Simulation summary

cubic rhodium silicide (#198) by CHGNet 0.3.0+D3(BJ) (machine-learned potential) => average volume per atom 12.8 Å^3/atom [observed: RhSi (P21/c): volume = 13.04 Å³/atom (diffraction)]
CdMgTe2 (#156), Cl(Te) (next to 3 Cd and 1 Mg), 1 out of 18 by GGA-PBE => calculated largest E_g near the Fermi energy 1.124 eV, calculated energy gap between occupied and unoccupied states 0.000 eV
AuCoTh (#194) by GGA-PBEsol => net magnetization 0.27 μB/atom
Ge3Sn2SiN8 (#6) by GGA-PBEsol => arithmetic mean of the Voigt and Reuss shear moduli 56.84 GPa, Young's modulus (Voigt–Reuss–Hill average) 146.9 GPa, highest zone-center phonon frequency of the computed cell 898.4 1/cm
orthorhombic silicon diselenide (#72), neutral V(Se), 36-atom supercell at +1.5% (100) epitaxial strain by PBEsol+D3(BJ) => calculated largest E_g near the Fermi energy 1.494 eV, calculated energy gap between occupied and unoccupied states 1.494 eV [observed: undoped SiSe2 (phase not stated): band gap = 2.4 eV]
omega-phase titanium(0001) slab, film thickness 12.1 Å by r²SCAN => density of states within about 0.2 eV of the Fermi energy 0.832 states/eV per atom
MnP-type NiSi (Pnma) by WC (remark: doubtful: it includes the strain energy of another functional's geometry) => E_form -0.56 eV/atom [observed: formation enthalpy = -20.6 kcal/mol, or -0.447 eV/atom (298 K)]
GaIn3Al2Se6, 2D slab by r²SCAN (remark: doubtful) => ionization energy 6.22 eV